Relaxed structures from a DFT study of Fe on Al's site in Al2O3 (R-3c)

They can include metastable forms and reference structures, such as a clean host or a free molecule. Learned potentials proposed many of the starting structures, and made any amorphous part.

A periodic cell (Al31FeO48, charge +1, net moment 4 μB), relaxed in HSE06:
80
Lattice="-4.7595 -8.2436 0 -9.5189 0 0 -4.7595 -2.7479 -8.6638" pbc="T T T"
Al -11.857 -4.106 -8.452
Al -14.279 -8.239 -8.429
Al -9.537 -8.226 -8.441
Al -7.157 -4.139 -8.439
O -13.371 -9.611 -7.587
O -8.592 -9.609 -7.569
O -15.931 -8.356 -7.584
O -11.176 -8.36 -7.585
O -8.795 -6.759 -7.585
O -13.549 -6.723 -7.588
O -10.98 -5.488 -7.586
O -6.203 -5.489 -7.578
O -13.545 -4.172 -7.552
O -8.796 -4.239 -7.587
O -11.172 -2.628 -7.578
O -6.471 -2.641 -7.593
Al -11.889 -6.863 -6.744
Al -7.146 -6.87 -6.743
Al -9.517 -2.758 -6.739
Fe -4.762 -2.745 -6.722
Al -11.943 -9.608 -6.284
Al -9.515 -5.495 -6.259
Al -16.623 -9.612 -6.239
Al -14.285 -5.537 -6.239
O -10.245 -9.761 -5.452
O -14.989 -9.734 -5.411
O -12.628 -8.131 -5.423
O -7.866 -8.137 -5.422
O -15.202 -6.884 -5.413
O -10.437 -6.876 -5.424
O -12.626 -5.606 -5.422
O -7.86 -5.61 -5.419
O -10.239 -4.014 -5.414
O -5.467 -4.032 -5.391
O -12.776 -2.727 -5.35
O -8.054 -2.748 -5.419
Al -14.272 -8.25 -4.562
Al -9.495 -8.223 -4.57
Al -11.876 -4.141 -4.558
Al -7.159 -4.123 -4.561
Al -11.897 -6.876 -4.098
Al -7.128 -6.87 -4.09
Al -9.517 -2.747 -4.089
Al -4.732 -2.765 -4.042
O -10.966 -8.262 -3.279
O -8.782 -6.981 -3.255
O -11.167 -5.394 -3.252
O -6.406 -5.38 -3.254
O -6.402 -2.859 -3.252
O -4.031 -1.26 -3.254
O -6.211 -8.247 -3.248
O -13.543 -6.987 -3.248
O -8.592 -4.117 -3.245
O -3.828 -4.138 -3.236
O -11.158 -2.868 -3.236
O -8.786 -1.262 -3.246
Al -9.515 -5.5 -2.415
Al -4.759 -5.509 -2.409
Al -7.138 -1.373 -2.42
Al -2.372 -1.377 -2.414
Al -14.275 -8.246 -1.924
Al -9.51 -8.247 -1.932
Al -11.904 -4.13 -1.923
Al -7.14 -4.117 -1.921
O -12.618 -8.352 -1.08
O -7.866 -8.363 -1.094
O -10.241 -6.764 -1.096
O -5.489 -6.764 -1.077
O -12.825 -5.505 -1.075
O -8.065 -5.489 -1.085
O -10.255 -4.25 -1.085
O -5.49 -4.235 -1.086
O -7.877 -2.623 -1.069
O -3.109 -2.641 -1.085
O -10.437 -1.374 -1.072
O -5.679 -1.375 -1.093
Al -11.874 -6.865 -0.259
Al -7.154 -6.867 -0.265
Al -9.543 -2.772 -0.275
Al -4.758 -2.752 -0.243

A periodic cell (Al31FeO48, charge +2, net moment 3 μB), relaxed in DD-RSH-CAM with forces of up to 0.11 eV/Å left:
80
Lattice="-4.7595 -8.2436 0 -9.5189 0 0 -4.7595 -2.7479 -8.6638" pbc="T T T"
Al -9.522 -8.192 -8.462
Al -14.258 -8.245 -8.432
Al -11.867 -4.124 -8.424
Al -7.168 -4.143 -8.449
O -13.355 -9.618 -7.579
O -8.521 -9.515 -7.624
O -11.148 -8.387 -7.569
O -15.896 -8.308 -7.601
O -13.519 -6.768 -7.594
O -8.781 -6.739 -7.594
O -10.963 -5.5 -7.583
O -6.181 -5.471 -7.571
O -8.795 -4.239 -7.586
O -6.491 -2.658 -7.587
O -11.173 -2.614 -7.573
O -13.5 -4.253 -7.516
Fe -4.763 -2.648 -6.9
Al -11.856 -6.891 -6.744
Al -7.14 -6.831 -6.748
Al -9.508 -2.765 -6.744
Al -16.53 -9.502 -6.339
Al -14.218 -5.613 -6.317
Al -9.521 -5.506 -6.268
Al -11.942 -9.618 -6.244
O -10.244 -9.81 -5.376
O -14.976 -9.722 -5.419
O -12.62 -8.135 -5.408
O -7.852 -8.143 -5.429
O -15.195 -6.877 -5.422
O -10.438 -6.89 -5.421
O -12.616 -5.619 -5.412
O -7.876 -5.623 -5.416
O -10.235 -4.024 -5.411
O -8.059 -2.768 -5.403
O -12.663 -2.728 -5.399
O -5.5 -4.125 -5.287
Al -14.27 -8.24 -4.558
Al -9.502 -8.237 -4.576
Al -11.83 -4.218 -4.516
Al -7.282 -4.159 -4.492
Al -11.899 -6.909 -4.087
Al -7.137 -6.887 -4.095
Al -9.543 -2.727 -4.092
Al -4.861 -2.705 -3.941
O -6.215 -8.243 -3.253
O -13.552 -6.985 -3.25
O -8.79 -6.996 -3.256
O -6.419 -5.372 -3.269
O -3.879 -4.11 -3.306
O -11.198 -2.867 -3.265
O -4.012 -1.275 -3.276
O -10.964 -8.266 -3.25
O -11.184 -5.404 -3.239
O -8.636 -4.12 -3.232
O -6.474 -2.868 -3.212
O -8.804 -1.258 -3.241
Al -9.524 -5.511 -2.406
Al -4.763 -5.5 -2.42
Al -7.17 -1.358 -2.386
Al -2.372 -1.363 -2.405
Al -14.288 -8.237 -1.933
Al -9.522 -8.24 -1.923
Al -11.893 -4.114 -1.904
Al -7.152 -4.114 -1.88
O -12.636 -8.352 -1.069
O -7.872 -8.364 -1.099
O -10.242 -6.753 -1.096
O -5.489 -6.757 -1.078
O -12.827 -5.478 -1.115
O -8.065 -5.496 -1.083
O -10.246 -4.236 -1.091
O -5.49 -4.228 -1.09
O -7.875 -2.622 -1.064
O -3.108 -2.635 -1.093
O -10.442 -1.37 -1.073
O -5.685 -1.373 -1.085
Al -7.154 -6.87 -0.257
Al -11.887 -6.849 -0.302
Al -9.527 -2.759 -0.28
Al -4.759 -2.739 -0.239

A periodic cell (Al31FeO48, charge +1, net moment 2 μB), relaxed in DD-RSH-CAM with forces of up to 0.22 eV/Å left:
80
Lattice="-4.7595 -8.2436 0 -9.5189 0 0 -4.7595 -2.7479 -8.6638" pbc="T T T"
Al -14.276 -8.242 -8.433
Al -9.535 -8.237 -8.437
Al -11.877 -4.112 -8.437
Al -7.138 -4.139 -8.43
O -13.348 -9.623 -7.59
O -8.621 -9.637 -7.554
O -15.939 -8.36 -7.59
O -11.174 -8.36 -7.582
O -8.794 -6.763 -7.585
O -13.547 -6.739 -7.589
O -10.975 -5.491 -7.586
O -6.202 -5.497 -7.582
O -13.549 -4.193 -7.557
O -8.786 -4.239 -7.584
O -6.391 -2.653 -7.558
O -11.17 -2.626 -7.584
Al -11.889 -6.864 -6.741
Al -7.145 -6.867 -6.741
Al -9.516 -2.758 -6.741
Fe -4.749 -2.747 -6.651
Al -16.631 -9.602 -6.268
Al -11.926 -9.608 -6.278
Al -14.275 -5.525 -6.267
Al -9.518 -5.498 -6.263
O -10.248 -9.758 -5.427
O -15.001 -9.732 -5.42
O -12.626 -8.133 -5.421
O -7.863 -8.137 -5.422
O -15.2 -6.875 -5.42
O -10.439 -6.877 -5.418
O -12.63 -5.611 -5.421
O -7.864 -5.609 -5.419
O -10.249 -4.011 -5.419
O -5.472 -4.001 -5.42
O -12.83 -2.736 -5.418
O -8.06 -2.745 -5.42
Al -14.275 -8.246 -4.566
Al -9.494 -8.221 -4.563
Al -11.885 -4.152 -4.563
Al -7.171 -4.119 -4.564
Al -11.898 -6.88 -4.097
Al -7.128 -6.867 -4.096
Al -9.525 -2.742 -4.095
Al -4.754 -2.753 -4.021
O -10.963 -8.257 -3.269
O -6.211 -8.242 -3.251
O -8.78 -6.983 -3.25
O -11.171 -5.39 -3.251
O -6.405 -5.37 -3.266
O -8.597 -4.115 -3.25
O -11.18 -2.865 -3.263
O -13.546 -6.986 -3.249
O -3.833 -4.129 -3.245
O -6.411 -2.859 -3.248
O -8.79 -1.26 -3.25
O -4.024 -1.261 -3.249
Al -9.515 -5.497 -2.413
Al -4.761 -5.507 -2.408
Al -7.141 -1.368 -2.409
Al -2.367 -1.374 -2.407
Al -14.276 -8.245 -1.926
Al -9.507 -8.247 -1.923
Al -11.901 -4.131 -1.922
Al -7.141 -4.116 -1.922
O -12.619 -8.354 -1.083
O -7.855 -8.361 -1.075
O -10.236 -6.762 -1.092
O -5.49 -6.759 -1.084
O -12.826 -5.508 -1.072
O -8.062 -5.492 -1.087
O -10.249 -4.244 -1.089
O -5.487 -4.237 -1.088
O -7.87 -2.626 -1.074
O -3.105 -2.64 -1.087
O -10.439 -1.379 -1.082
O -5.679 -1.375 -1.088
Al -11.875 -6.875 -0.264
Al -7.139 -6.859 -0.257
Al -9.53 -2.761 -0.265
Al -4.756 -2.751 -0.239

A periodic cell (Al31FeO48, charge +1, net moment 4 μB), relaxed in DD-RSH-CAM:
80
Lattice="-4.7595 -8.2436 0 -9.5189 0 0 -4.7595 -2.7479 -8.6638" pbc="T T T"
Al -11.862 -4.141 -8.457
Al -14.291 -8.243 -8.428
Al -9.525 -8.222 -8.43
Al -7.158 -4.144 -8.439
O -13.401 -9.624 -7.598
O -8.595 -9.555 -7.557
O -15.932 -8.354 -7.576
O -11.18 -8.369 -7.573
O -13.55 -6.782 -7.58
O -8.79 -6.749 -7.58
O -10.966 -5.507 -7.59
O -6.206 -5.492 -7.575
O -13.493 -4.34 -7.627
O -8.802 -4.237 -7.587
O -11.2 -2.637 -7.578
O -6.493 -2.622 -7.594
Fe -4.743 -2.835 -6.84
Al -11.892 -6.863 -6.744
Al -7.142 -6.864 -6.742
Al -9.554 -2.768 -6.742
Al -12.037 -9.593 -6.342
Al -14.277 -5.547 -6.251
Al -9.512 -5.494 -6.263
Al -16.65 -9.596 -6.243
O -15.006 -9.734 -5.411
O -12.64 -8.127 -5.422
O -7.875 -8.122 -5.403
O -15.206 -6.882 -5.405
O -10.437 -6.854 -5.408
O -12.622 -5.61 -5.416
O -7.859 -5.608 -5.416
O -10.245 -4.008 -5.422
O -5.471 -4.028 -5.387
O -12.828 -2.718 -5.367
O -8.064 -2.737 -5.424
O -10.349 -9.621 -5.334
Al -14.279 -8.25 -4.561
Al -11.87 -4.136 -4.562
Al -7.139 -4.115 -4.582
Al -9.47 -8.128 -4.497
Al -11.904 -6.864 -4.097
Al -7.104 -6.851 -4.087
Al -9.514 -2.744 -4.092
Al -4.69 -2.803 -4.025
O -10.961 -8.246 -3.268
O -11.158 -5.386 -3.251
O -8.576 -4.113 -3.258
O -6.378 -2.833 -3.294
O -8.784 -1.26 -3.252
O -4.028 -1.254 -3.25
O -6.206 -8.242 -3.244
O -13.542 -6.989 -3.246
O -8.766 -6.965 -3.234
O -6.397 -5.37 -3.24
O -3.806 -4.15 -3.227
O -11.162 -2.866 -3.245
Al -9.51 -5.485 -2.407
Al -4.747 -5.516 -2.395
Al -7.134 -1.379 -2.419
Al -2.368 -1.374 -2.41
Al -14.27 -8.254 -1.926
Al -9.514 -8.251 -1.897
Al -11.89 -4.13 -1.917
Al -7.131 -4.137 -1.931
O -12.622 -8.362 -1.077
O -7.866 -8.365 -1.094
O -10.247 -6.762 -1.087
O -5.481 -6.765 -1.077
O -12.82 -5.502 -1.079
O -8.062 -5.501 -1.091
O -10.241 -4.247 -1.088
O -5.481 -4.239 -1.086
O -7.848 -2.647 -1.115
O -3.105 -2.64 -1.084
O -10.435 -1.377 -1.073
O -5.677 -1.381 -1.089
Al -7.144 -6.873 -0.285
Al -9.503 -2.773 -0.261
Al -11.89 -6.865 -0.243
Al -4.754 -2.757 -0.238

A periodic cell (Al31FeO48, charge +1, atomic moments summing to 1.9 μB), relaxed in HSE06 with forces of up to 0.23 eV/Å left:
80
Lattice="-4.7595 -8.2436 0 -9.5189 0 0 -4.7595 -2.7479 -8.6638" pbc="T T T"
Al -14.275 -8.243 -8.429
Al -9.535 -8.234 -8.435
Al -11.874 -4.114 -8.436
Al -7.138 -4.14 -8.43
O -13.347 -9.623 -7.59
O -8.619 -9.634 -7.554
O -15.939 -8.362 -7.592
O -11.171 -8.366 -7.58
O -8.793 -6.764 -7.584
O -13.546 -6.742 -7.592
O -10.976 -5.493 -7.585
O -6.204 -5.495 -7.58
O -13.543 -4.206 -7.561
O -8.785 -4.237 -7.584
O -6.401 -2.651 -7.561
O -11.173 -2.628 -7.581
Al -11.892 -6.867 -6.745
Al -7.143 -6.869 -6.745
Al -9.515 -2.756 -6.743
Fe -4.753 -2.747 -6.673
Al -16.629 -9.604 -6.259
Al -11.926 -9.606 -6.266
Al -14.276 -5.526 -6.263
Al -9.517 -5.497 -6.26
O -10.251 -9.753 -5.42
O -14.999 -9.732 -5.417
O -12.628 -8.129 -5.419
O -7.867 -8.138 -5.422
O -15.201 -6.875 -5.419
O -10.439 -6.874 -5.42
O -12.629 -5.606 -5.422
O -7.862 -5.609 -5.42
O -10.248 -4.011 -5.42
O -5.468 -4.004 -5.415
O -12.828 -2.736 -5.412
O -8.056 -2.748 -5.421
Al -14.276 -8.245 -4.569
Al -9.499 -8.221 -4.565
Al -11.883 -4.149 -4.565
Al -7.168 -4.12 -4.566
Al -11.897 -6.88 -4.092
Al -7.128 -6.867 -4.092
Al -9.525 -2.744 -4.091
Al -4.755 -2.751 -4.019
O -10.965 -8.257 -3.266
O -8.779 -6.982 -3.252
O -11.172 -5.392 -3.25
O -6.403 -5.372 -3.265
O -8.598 -4.116 -3.25
O -11.179 -2.863 -3.262
O -4.021 -1.259 -3.25
O -6.213 -8.243 -3.25
O -13.546 -6.984 -3.249
O -3.834 -4.133 -3.248
O -6.414 -2.859 -3.249
O -8.789 -1.262 -3.25
Al -9.516 -5.497 -2.418
Al -4.761 -5.506 -2.411
Al -7.141 -1.369 -2.412
Al -2.368 -1.375 -2.409
Al -14.276 -8.245 -1.924
Al -9.507 -8.246 -1.921
Al -11.902 -4.13 -1.92
Al -7.14 -4.114 -1.92
O -12.623 -8.353 -1.08
O -7.856 -8.358 -1.075
O -10.235 -6.762 -1.092
O -5.49 -6.761 -1.079
O -12.824 -5.509 -1.072
O -8.062 -5.487 -1.089
O -10.252 -4.244 -1.089
O -5.488 -4.235 -1.088
O -7.872 -2.626 -1.074
O -3.105 -2.642 -1.085
O -10.437 -1.377 -1.083
O -5.676 -1.374 -1.089
Al -11.872 -6.876 -0.27
Al -7.145 -6.855 -0.266
Al -9.532 -2.762 -0.269
Al -4.756 -2.749 -0.244

A periodic cell (Al31FeO48, atomic moments summing to 4.8 μB), relaxed in HSE06:
80
Lattice="-4.7595 -8.2436 0 -9.5189 0 0 -4.7595 -2.7479 -8.6638" pbc="T T T"
Al -14.276 -8.245 -8.42
Al -9.52 -8.22 -8.438
Al -11.872 -4.132 -8.439
Al -7.156 -4.139 -8.438
O -13.369 -9.612 -7.58
O -8.549 -9.544 -7.602
O -11.163 -8.362 -7.579
O -15.913 -8.346 -7.581
O -13.546 -6.775 -7.58
O -8.784 -6.749 -7.586
O -10.968 -5.505 -7.586
O -6.21 -5.491 -7.579
O -13.505 -4.312 -7.603
O -8.797 -4.235 -7.586
O -11.175 -2.636 -7.579
O -6.496 -2.633 -7.603
Fe -4.757 -2.75 -6.817
Al -11.896 -6.873 -6.741
Al -7.135 -6.87 -6.741
Al -9.518 -2.749 -6.74
Al -9.516 -5.497 -6.257
Al -16.642 -9.609 -6.247
Al -11.913 -9.61 -6.247
Al -14.274 -5.515 -6.247
O -14.997 -9.731 -5.41
O -10.283 -9.711 -5.373
O -12.63 -8.127 -5.41
O -7.868 -8.13 -5.413
O -15.202 -6.878 -5.41
O -10.439 -6.869 -5.416
O -12.62 -5.61 -5.413
O -7.866 -5.611 -5.416
O -5.485 -4.055 -5.373
O -10.244 -4.012 -5.416
O -8.061 -2.753 -5.413
O -12.782 -2.727 -5.373
Al -14.277 -8.245 -4.569
Al -9.519 -8.238 -4.568
Al -11.89 -4.125 -4.568
Al -7.142 -4.128 -4.568
Al -11.897 -6.87 -4.089
Al -7.137 -6.872 -4.089
Al -9.516 -2.749 -4.089
Al -4.757 -2.749 -4.106
O -8.79 -6.981 -3.252
O -11.165 -5.383 -3.252
O -8.595 -4.126 -3.252
O -10.98 -8.237 -3.237
O -6.214 -8.246 -3.247
O -13.548 -6.982 -3.247
O -6.413 -5.394 -3.237
O -3.83 -4.121 -3.247
O -11.157 -2.86 -3.236
O -6.408 -2.867 -3.248
O -8.788 -1.261 -3.248
O -4.033 -1.259 -3.247
Al -9.517 -5.498 -2.41
Al -4.753 -5.495 -2.415
Al -7.137 -1.381 -2.416
Al -2.381 -1.373 -2.415
Al -14.276 -8.244 -1.923
Al -9.521 -8.246 -1.93
Al -11.896 -4.119 -1.93
Al -7.135 -4.126 -1.93
O -12.628 -8.357 -1.072
O -7.873 -8.358 -1.097
O -10.243 -6.759 -1.086
O -5.486 -6.763 -1.072
O -12.815 -5.49 -1.098
O -8.062 -5.495 -1.086
O -10.246 -4.24 -1.086
O -5.485 -4.236 -1.084
O -7.862 -2.645 -1.098
O -3.108 -2.637 -1.084
O -10.436 -1.373 -1.072
O -5.679 -1.377 -1.084
Al -11.886 -6.857 -0.251
Al -7.155 -6.869 -0.252
Al -9.509 -2.766 -0.252
Al -4.757 -2.75 -0.243

A periodic cell (Al31FeO48, charge -1, atomic moments summing to 3.9 μB), relaxed in HSE06:
80
Lattice="-4.7595 -8.2436 0 -9.5189 0 0 -4.7595 -2.7479 -8.6638" pbc="T T T"
Al -14.275 -8.243 -8.419
Al -9.516 -8.229 -8.425
Al -11.879 -4.133 -8.432
Al -7.154 -4.122 -8.423
O -13.393 -9.598 -7.577
O -8.495 -9.472 -7.625
O -11.165 -8.351 -7.581
O -15.888 -8.328 -7.577
O -13.546 -6.792 -7.577
O -8.782 -6.738 -7.586
O -10.966 -5.509 -7.586
O -6.217 -5.491 -7.579
O -13.483 -4.371 -7.624
O -8.809 -4.234 -7.585
O -11.172 -2.64 -7.58
O -6.571 -2.616 -7.628
Fe -4.734 -2.764 -6.851
Al -11.902 -6.876 -6.741
Al -7.13 -6.873 -6.741
Al -9.52 -2.738 -6.74
Al -16.678 -9.623 -6.259
Al -11.883 -9.637 -6.265
Al -9.518 -5.498 -6.259
Al -14.275 -5.483 -6.249
O -15.005 -9.731 -5.411
O -10.288 -9.701 -5.353
O -12.624 -8.137 -5.414
O -7.865 -8.125 -5.408
O -15.198 -6.873 -5.41
O -10.439 -6.87 -5.414
O -12.618 -5.614 -5.408
O -7.871 -5.612 -5.412
O -10.242 -4.015 -5.413
O -8.068 -2.753 -5.407
O -5.503 -4.09 -5.327
O -12.747 -2.72 -5.327
Al -14.275 -8.247 -4.582
Al -9.521 -8.248 -4.57
Al -11.889 -4.121 -4.566
Al -7.14 -4.131 -4.566
Al -11.899 -6.87 -4.094
Al -7.139 -6.875 -4.092
Al -4.757 -2.758 -4.15
Al -9.516 -2.748 -4.093
O -13.55 -6.984 -3.25
O -8.795 -6.978 -3.254
O -11.16 -5.382 -3.257
O -8.596 -4.13 -3.254
O -10.986 -8.23 -3.228
O -6.212 -8.247 -3.249
O -6.422 -5.407 -3.217
O -3.824 -4.117 -3.243
O -11.143 -2.86 -3.217
O -6.408 -2.87 -3.243
O -8.789 -1.26 -3.249
O -4.04 -1.261 -3.246
Al -9.517 -5.498 -2.405
Al -4.748 -5.491 -2.413
Al -7.137 -1.386 -2.415
Al -2.388 -1.369 -2.413
Al -14.277 -8.245 -1.918
Al -9.529 -8.247 -1.935
Al -11.893 -4.112 -1.931
Al -7.13 -4.134 -1.931
O -12.628 -8.358 -1.072
O -7.886 -8.357 -1.118
O -10.25 -6.758 -1.089
O -5.48 -6.76 -1.077
O -12.809 -5.48 -1.118
O -8.061 -5.503 -1.085
O -10.241 -4.234 -1.087
O -5.481 -4.236 -1.081
O -7.857 -2.653 -1.114
O -3.107 -2.632 -1.081
O -10.439 -1.371 -1.072
O -5.683 -1.38 -1.083
Al -7.153 -6.884 -0.241
Al -11.896 -6.842 -0.239
Al -9.5 -2.762 -0.241
Al -4.755 -2.749 -0.241

A periodic cell (Al31FeO48, charge -2, atomic moments summing to 2.9 μB), relaxed in HSE06:
80
Lattice="-4.7595 -8.2436 0 -9.5189 0 0 -4.7595 -2.7479 -8.6638" pbc="T T T"
Al -14.276 -8.247 -8.42
Al -9.516 -8.24 -8.413
Al -11.892 -4.126 -8.412
Al -7.14 -4.124 -8.412
O -13.412 -9.595 -7.583
O -8.451 -9.417 -7.634
O -15.874 -8.318 -7.582
O -11.167 -8.349 -7.583
O -13.541 -6.826 -7.584
O -8.776 -6.735 -7.584
O -10.96 -5.519 -7.583
O -6.221 -5.501 -7.581
O -13.444 -4.464 -7.635
O -8.811 -4.236 -7.582
O -11.162 -2.64 -7.583
O -6.65 -2.611 -7.633
Fe -4.754 -2.753 -6.967
Al -11.916 -6.882 -6.74
Al -7.118 -6.882 -6.738
Al -9.517 -2.728 -6.738
Al -16.722 -9.65 -6.264
Al -11.835 -9.658 -6.262
Al -9.517 -5.497 -6.262
Al -14.272 -5.422 -6.263
O -15.014 -9.73 -5.41
O -12.623 -8.143 -5.409
O -7.861 -8.121 -5.402
O -15.192 -6.864 -5.409
O -10.436 -6.862 -5.408
O -12.616 -5.622 -5.403
O -7.874 -5.611 -5.407
O -10.241 -4.018 -5.408
O -8.073 -2.751 -5.402
O -10.308 -9.657 -5.297
O -5.519 -4.103 -5.297
O -12.725 -2.732 -5.301
Al -14.277 -8.245 -4.589
Al -9.517 -8.238 -4.561
Al -11.893 -4.126 -4.562
Al -7.144 -4.126 -4.561
Al -4.758 -2.749 -4.214
Al -11.9 -6.876 -4.097
Al -7.13 -6.872 -4.096
Al -9.519 -2.743 -4.097
O -8.793 -6.973 -3.259
O -11.158 -5.384 -3.259
O -8.6 -4.132 -3.259
O -10.992 -8.217 -3.205
O -6.213 -8.247 -3.246
O -13.549 -6.983 -3.246
O -6.424 -5.414 -3.205
O -3.827 -4.116 -3.24
O -11.134 -2.858 -3.206
O -6.405 -2.87 -3.241
O -8.789 -1.259 -3.247
O -4.038 -1.259 -3.239
Al -9.517 -5.497 -2.405
Al -4.744 -5.487 -2.409
Al -7.135 -1.391 -2.408
Al -2.393 -1.37 -2.407
Al -9.533 -8.251 -1.936
Al -14.277 -8.245 -1.909
Al -11.894 -4.105 -1.937
Al -7.122 -4.134 -1.937
O -12.626 -8.359 -1.071
O -7.892 -8.354 -1.13
O -10.249 -6.755 -1.093
O -5.485 -6.76 -1.071
O -12.801 -5.475 -1.133
O -8.061 -5.502 -1.094
O -10.239 -4.235 -1.095
O -5.479 -4.236 -1.077
O -7.856 -2.664 -1.133
O -3.109 -2.633 -1.077
O -10.439 -1.375 -1.072
O -5.682 -1.38 -1.077
Al -7.169 -6.885 -0.235
Al -11.894 -6.836 -0.235
Al -9.487 -2.772 -0.236
Al -4.757 -2.749 -0.233

A periodic cell (Al31FeO48, charge -3, atomic moments summing to 2.1 μB), relaxed in HSE06 with forces of up to 0.17 eV/Å left:
80
Lattice="-4.7595 -8.2436 0 -9.5189 0 0 -4.7595 -2.7479 -8.6638" pbc="T T T"
Al -14.279 -8.243 -8.436
Al -9.522 -8.206 -8.416
Al -11.86 -4.137 -8.417
Al -7.164 -4.143 -8.415
O -13.43 -9.582 -7.599
O -8.435 -9.38 -7.607
O -15.863 -8.311 -7.598
O -11.173 -8.347 -7.58
O -13.54 -6.841 -7.597
O -8.767 -6.724 -7.596
O -10.953 -5.529 -7.597
O -6.219 -5.505 -7.581
O -13.413 -4.498 -7.6
O -8.825 -4.235 -7.597
O -11.158 -2.636 -7.581
O -6.705 -2.613 -7.598
Fe -4.766 -2.755 -7.186
Al -11.921 -6.884 -6.734
Al -7.11 -6.887 -6.733
Al -9.515 -2.719 -6.734
Al -9.518 -5.498 -6.279
Al -16.704 -9.642 -6.234
Al -11.856 -9.646 -6.227
Al -14.273 -5.448 -6.233
O -15.014 -9.735 -5.424
O -12.62 -8.139 -5.422
O -7.887 -8.108 -5.439
O -15.196 -6.865 -5.422
O -10.429 -6.862 -5.423
O -12.592 -5.607 -5.438
O -7.879 -5.607 -5.424
O -10.241 -4.025 -5.425
O -8.074 -2.782 -5.436
O -10.301 -9.665 -5.326
O -5.515 -4.095 -5.327
O -12.734 -2.736 -5.327
Al -9.522 -8.242 -4.573
Al -11.89 -4.12 -4.574
Al -7.136 -4.131 -4.573
Al -14.276 -8.247 -4.409
Al -4.758 -2.749 -4.251
Al -11.904 -6.867 -4.112
Al -7.135 -6.877 -4.112
Al -9.511 -2.741 -4.112
O -6.289 -8.247 -3.343
O -8.799 -6.968 -3.267
O -13.514 -6.916 -3.344
O -11.149 -5.38 -3.268
O -8.6 -4.14 -3.269
O -3.83 -4.116 -3.259
O -6.405 -2.868 -3.257
O -8.746 -1.325 -3.341
O -4.034 -1.262 -3.257
O -10.98 -8.216 -3.228
O -6.43 -5.402 -3.226
O -11.14 -2.873 -3.229
Al -4.733 -5.554 -2.461
Al -7.196 -1.366 -2.459
Al -2.336 -1.328 -2.461
Al -9.515 -5.497 -2.42
Al -9.526 -8.27 -1.958
Al -11.913 -4.102 -1.957
Al -7.11 -4.118 -1.956
O -7.881 -8.355 -1.132
O -12.524 -8.342 -1.1
O -10.236 -6.76 -1.103
O -5.549 -6.677 -1.099
O -12.806 -5.485 -1.135
O -8.064 -5.489 -1.101
O -10.249 -4.245 -1.102
O -5.478 -4.226 -1.087
O -7.862 -2.653 -1.134
O -3.119 -2.636 -1.088
O -10.475 -1.474 -1.105
O -5.672 -1.386 -1.083
Al -14.278 -8.246 -0.778
Al -4.755 -2.751 -0.259
Al -7.215 -6.865 -0.212
Al -11.854 -6.806 -0.215
Al -9.482 -2.819 -0.212
